Calculated properties

RPBE run on Sr2Si5N8 in Pmn2_1 finished: a-axis length = 5.791 angstrom, length of lattice vector b = 6.924 angstrom, length of lattice vector c = 9.469 angstrom
AM05 run on antifluorite sodium oxide finished: a-axis length = 5.564 angstrom; vs experimental value: a = 5.55 Å (fluorite, X-ray diffraction)
r2SCAN0 run on intermetallic Fe2MnGa in Fm-3m finished: heat of formation = 0.0 eV atom⁻¹
r2SCAN+D3 run on trippkeite (copper(II) metaarsenite) finished: volume per atom = 14 Å^3/atom; vs experimental value: volume 14.65 Å³/atom (diffraction)